According to r2SCAN, Ba₂CuTe₃ (P1̄) has a calculated density of 5.33 g/cm³, an energy above the convex hull of competing phases of 33 meV atom⁻¹, a cohesive energy per atom of 3.87 eV/atom and a D(EF) of 0.11 per eV per atom.
According to r2SCAN+U, AgCrVO₄ (Pmma) has a mean atomic volume of 12 Å^3/atom.
According to r2SCAN+U, Al₂VO₄ (P2₁/m) has a mean atomic volume of 10 Å^3/atom.
At the r2SCAN+DMFT at 600 K with a fixed double counting level, CaCo₂Zn₃ (P6/mmm) (double counting: fixed, bands: r2scan, kelvin: 600) shows a magnetic-ion share of the DMFT DOS at the gap edge where that share is smaller (0 if gapless or if a wide band sets the gap) of 0.00 %.
According to r2SCAN, Ni₂SiS₄ (Fd3̄m) has a calculated density of 3.97 g/cm³, an energy above the convex hull of competing phases of 69 meV atom⁻¹ and a cohesive energy per atom of 4.21 eV/atom.
According to r2SCAN, antimony trifluoride(120) surface (Ama2) has a surface energy of 0.2 J/m2.
At the r2SCAN+rVV10 level, PtSi₂As₄ (P1̄) shows a mean atomic volume of 22 Å^3/atom.
At the r2SCAN level, Mg₃Ru₂In₅ (Pmm2) shows a calculated density of 6.55 g/cm³, an energy above the convex hull of competing phases of 149 meV atom⁻¹, a cohesive energy per atom of 3.01 eV/atom and a D(EF) of 0.60 per eV per atom.
At the r2SCAN level, Ti₂RuSi (P31m) shows a largest atom-resolved magnetic moment of 0.29 μ_B, a magnetization of 0.00 T and an abs((N_↑ − N_↓)/(N_↑ + N_↓)) at EF of 2 %.
According to r2SCAN+U, Sr₂LaFe₃O₉ (P3̄c1) has an enthalpy of formation of -2.4 eV/atom.
At the r2SCAN+U+rVV10 level, Ti₂SnO₄ (Pmma) (remark: the magnetic order is undecided) shows a net spin moment of 0.0 μ_B/atom.
At the HSE06 level, Co₃AuO₆ (P2/m) shows a largest atom-resolved magnetic moment of 2.89 μ_B, a magnetization of 0.00 T and an energy of the lowest non-ferromagnetic order relative to the ferromagnetic state of -141 meV per magnetic atom.
According to PBEsol, MoCo(102̄) surface (P2₁/m) has a surface energy of 3.0 J/m2.
According to r2SCAN, Co₂Rh (P6₃/mmc) has a net spin moment of 1.6 μ_B/atom.
According to r2SCAN, Zr₃Nb₂Ge₃ (C2/m) has a net spin moment of 0.0 μ_B/atom.
According to r2SCAN+rVV10, Cs8Pb7ZnO12 (R3) has a B0 of 25 GPa.
According to r2SCAN, LaYMo₂N₆ (P4₂/mnm) has a mean atomic volume of 12 Å^3/atom.
At the r2SCAN level, PbHg₂F₆(121) surface (Immm) shows a surface energy of 0.3 J/m2.
According to r2SCAN+rVV10, Ca₅GeP₂ (C2/c) has an enthalpy of formation of -1.1 eV/atom.
At the r2SCAN level, Cu3MoO6 (P-1) shows an enthalpy of formation of -1.3 eV/atom.
In the lab, CoB (Pnma) shows a density of 7.25 g/cm³ (single crystal, 291 K, specific gravity). At the r2SCAN level, cobalt monoboride (P6̄m2) shows a calculated density of 7.04 g/cm³, a cohesive energy per atom of 5.46 eV/atom and a D(EF) of 0.195 per eV per atom.
In experiments on MoB (I41/amd), the volume is 10.23 Å³/atom (diffraction). According to r2SCAN, MoB (P-6m2) has a mean atomic volume of 11 Å^3/atom.
According to r2SCAN, SmTc2Si2 (I4/mmm) (no spin) has an enthalpy of formation of -0.7 eV/atom.
According to r2SCAN, Na₄NbB₃N₆ (Im3̄m) has a modulus of rigidity of 76.7 GPa and an elastic modulus of 196 GPa.
According to r2SCAN, LiBC₂O₆ (I4̄2d) has a mean atomic volume of 10 Å^3/atom.
According to r2SCAN+rVV10, Ni₃AgAs₃ (R3̄m) has a mean atomic volume of 15 Å^3/atom.
At the r2SCAN level, VCo₄H₅ (I4/m) shows an enthalpy of formation of 0.0 eV/atom.
According to GW (G0W0@r2SCAN), PdGeS3 (Pbam) (start: r²SCAN) has a theoretical band gap of 2.5 eV.
At the r2SCAN+DMFT at 600 K with J = 1.2 eV and a fixed double counting, paramagnetic level, Mn2VSi (Fm-3m) (j: 1.2, double counting: fixed, bands: r2scan, kelvin: 600) shows a paramagnetic DMFT band gap of 0.0 eV, a largest long-lived local moment of the paramagnet along a single axis from dynamical mean-field theory of 0.59 μ_B and a largest unscreened (instantaneous) local moment along one axis within DMFT of 2.14 μ_B.
According to r2SCAN, BaMn₄N₃ (P4/mmm) has a largest atom-resolved magnetic moment of 3.26 μ_B, a magnetization of 0.00 T, an abs((N_↑ − N_↓)/(N_↑ + N_↓)) at EF of 0.00 % and an energy of the lowest non-ferromagnetic order relative to the ferromagnetic state of -451 meV per magnetic atom.
At the r2SCAN level, LaCuO₂ (P4/mmm) shows a modulus of rigidity of 59 GPa and an elastic modulus of 156 GPa.
According to r2SCAN, Sc₂SnO₂ (I4/mmm) has a B0 of 80 GPa.